AuSbO$_4$ (C2/c) by PET-OMAD-S (machine-learned potential) => Hill shear modulus 26.19 GPa, isotropic Young's modulus in the Voigt–Reuss–Hill (VRH) scheme 65.67 GPa, Poisson's ratio (Voigt–Reuss–Hill average) 0.254, speed of sound (longitudinal, polycrystalline) 3.522 km s⁻¹, speed of sound (shear waves, polycrystal) 2.023 km s⁻¹, elastic Debye temperature θ$_D$ 262.5 K
TiRhAl6 (P4/mmm) by PET-OMAD-S (machine-learned potential) => Hill shear modulus 57.22 GPa, isotropic Young's modulus in the Voigt–Reuss–Hill (VRH) scheme 146.8 GPa, stiffness matrix element C11 175.2 GPa, stiffness matrix element C12 74.17 GPa, stiffness matrix element C13 91.81 GPa, stiffness matrix element C33 150.5 GPa
CaCd$_2$Sb$_2$ (P-3m1) by PBEsol => Hill shear modulus 19.56 GPa, isotropic Young's modulus in the Voigt–Reuss–Hill (VRH) scheme 51.24 GPa, stiffness matrix element C11 82.30 GPa, stiffness matrix element C12 34.54 GPa, stiffness matrix element C13 25.92 GPa, stiffness matrix element C33 69.82 GPa
In4Ga3N7 (R3m) by PET-OMAD-S (machine-learned potential) => Hill shear modulus 63.81 GPa, isotropic Young's modulus in the Voigt–Reuss–Hill (VRH) scheme 167.1 GPa, stiffness matrix element C11 241.2 GPa, stiffness matrix element C12 97.97 GPa, stiffness matrix element C13 84.82 GPa, stiffness matrix element C33 297.7 GPa
Pt3Ni2Ag (P4/mmm) by EAM (force field) => Hill shear modulus 51.00 GPa, isotropic Young's modulus in the Voigt–Reuss–Hill (VRH) scheme 140.3 GPa, stiffness matrix element C11 294.4 GPa, stiffness matrix element C12 135.4 GPa, stiffness matrix element C13 165.4 GPa, stiffness matrix element C33 195.5 GPa
BaInPdCd (R3m) by MACE-MPA-0 (machine-learned potential) => Hill shear modulus 16.12 GPa, isotropic Young's modulus in the Voigt–Reuss–Hill (VRH) scheme 41.57 GPa, stiffness matrix element C11 72.77 GPa, stiffness matrix element C12 39.89 GPa, stiffness matrix element C13 17.20 GPa, stiffness matrix element C33 34.39 GPa
Sr$_3$Au$_2$Mg$_2$P$_4$ (P-3m1) by HSE06 => Hill shear modulus 42.89 GPa, isotropic Young's modulus in the Voigt–Reuss–Hill (VRH) scheme 105.3 GPa, stiffness matrix element C11 141.3 GPa, stiffness matrix element C12 48.45 GPa, stiffness matrix element C13 28.95 GPa, stiffness matrix element C33 99.46 GPa
SrLaAl2Si2 (P-3m1) by PET-OMAD-S (machine-learned potential) => Hill shear modulus 39.07 GPa, isotropic Young's modulus in the Voigt–Reuss–Hill (VRH) scheme 96.63 GPa, stiffness matrix element C11 126.7 GPa, stiffness matrix element C12 46.83 GPa, stiffness matrix element C13 37.41 GPa, stiffness matrix element C33 74.93 GPa
ZnP2 (I4122) by PET-MAD-S 1.6 (machine-learned potential) => Hill shear modulus 38.82 GPa, isotropic Young's modulus in the Voigt–Reuss–Hill (VRH) scheme 95.11 GPa, stiffness matrix element C11 80.89 GPa, stiffness matrix element C12 48.34 GPa, stiffness matrix element C13 34.75 GPa, stiffness matrix element C33 125.2 GPa; vs experiment: ZnP2 (P43212): shear modulus = 39.3 GPa (by ultrasound, on a single crystal)
Mg$_5$AsP$_7$ (Cm) by PET-OMat-S (machine-learned potential) => Hill shear modulus 43.53 GPa, isotropic Young's modulus in the Voigt–Reuss–Hill (VRH) scheme 105.1 GPa, Poisson's ratio (Voigt–Reuss–Hill average) 0.207, speed of sound (longitudinal, polycrystalline) 6.492 km s⁻¹, speed of sound (shear waves, polycrystal) 3.944 km s⁻¹, elastic Debye temperature θ$_D$ 487.4 K
La$_2$CrCoO$_6$ (R-3) by PBEsol (remark: doubtful) => Hill shear modulus 85.51 GPa, isotropic Young's modulus in the Voigt–Reuss–Hill (VRH) scheme 224.6 GPa, ω$_{max}$(Γ) of the simulation cell 622.5 cm-1, E$_{mix}$ (ref. LaCoO$_3$ and LaCrO$_3$, both R-3c) -15.48 meV/atom, Poisson's ratio (Voigt–Reuss–Hill average) 0.313, speed of sound (longitudinal, polycrystalline) 6.577 km s⁻¹
InGa4Al2Sb7 (R3m) by PBEsol => Hill shear modulus 27.77 GPa, isotropic Young's modulus in the Voigt–Reuss–Hill (VRH) scheme 70.32 GPa, stiffness matrix element C11 90.78 GPa, stiffness matrix element C12 31.68 GPa, stiffness matrix element C13 26.88 GPa, stiffness matrix element C33 98.62 GPa